Compound	Symmetry	System	experimental value	Theory	Remark	Result
platinum(II) sulfide	P4_2/m	-	PtS (P42/mmc): optical gap = 0.8 eV (298 K)	mBJ	-	calculated widest gap near the Fermi level 0.491 eV; calculated gap between filled and empty levels 0.491 eV
potassium uranate	I4/mmm	neptunium replacing uranium, 1 in 5	-	PBEsol+U	doubtful	calculated widest gap near the Fermi level 2.529 eV
Ti2Al2BaO8	P-3	zinc replacing aluminum, 1 in 4	-	r2SCAN+rVV10	-	calculated widest gap near the Fermi level 4.816 eV; calculated gap between filled and empty levels 0.000 eV
silver thioarsenate	Pmn2_1	bismuth replacing silver (site 1 of 2), 1 in 12	-	evGW0@r2SCAN	-	calculated widest gap near the Fermi level 1.908 eV; calculated gap between filled and empty levels 1.908 eV
Sb2AsS2	C2/m	aluminum replacing arsenic, 1 in 6	-	r2SCAN+D3(BJ)-ATM	-	calculated widest gap near the Fermi level 0.343 eV; calculated gap between filled and empty levels 0.343 eV
Rb2PoBr6	I4/m	selenium replacing bromine (3-fold site), 1 in 24	-	DD-PBE0	-	calculated widest gap near the Fermi level 2.939 eV; calculated gap between filled and empty levels 2.939 eV; net spin moment of the cell 1 μB; largest spin moment on one atom 0.556 μB
VGeO4	I-4	neutral native germanium interstitial, 30-atom cell	-	B1WC	doubtful	calculated widest gap near the Fermi level 1.886 eV
GaAl3PSb3	Pm	-	-	DD-r2SCANH	-	calculated widest gap near the Fermi level 1.128 eV; calculated gap between filled and empty levels 1.128 eV
thenardite-type cadmium orthosilicate	-	-	-	rev-vdW-DF2	-	calculated widest gap near the Fermi level 1.615 eV; calculated gap between filled and empty levels 1.615 eV
PtLi8O6	R-3	-	-	HSE06 hybrid DFT	-	calculated widest gap near the Fermi level 4.117 eV; calculated gap between filled and empty levels 4.117 eV
NiIrRa2O6	Fm-3m	-	-	SCAN0	doubtful	calculated widest gap near the Fermi level 2.379 eV; calculated gap between filled and empty levels 2.379 eV; largest spin moment on one atom 1.813 μB
WMo3Se6Te2	Pm	Sb substituting for Te (next to 2 Mo and 1 W), 1 in 4	-	optB88-vdW	-	calculated widest gap near the Fermi level 0.458 eV; calculated gap between filled and empty levels 0.000 eV
VBaAsO6	P312	neutral oxygen-site vacancy, 27-atom cell	-	HSE06 hybrid DFT	doubtful	calculated widest gap near the Fermi level 2.063 eV
delafossite copper gallium oxide	R-3m	-	band gap = 2.55 eV (powder, optical absorption)	HSE06 hybrid DFT	-	calculated widest gap near the Fermi level 2.442 eV; calculated gap between filled and empty levels 2.442 eV
Cs2NiBrCl5	I4mm	I substituting for Cl (site 1 of 2), 20% I	-	r2SCAN meta-GGA	-	calculated widest gap near the Fermi level 3.492 eV; calculated gap between filled and empty levels 1.242 eV
ZnCd5Se6	P1	neutral selenium-site vacancy (site 4 of 6), 24-atom cell	-	DD-RSH-CAM	-	calculated widest gap near the Fermi level 1.896 eV; calculated gap between filled and empty levels 1.896 eV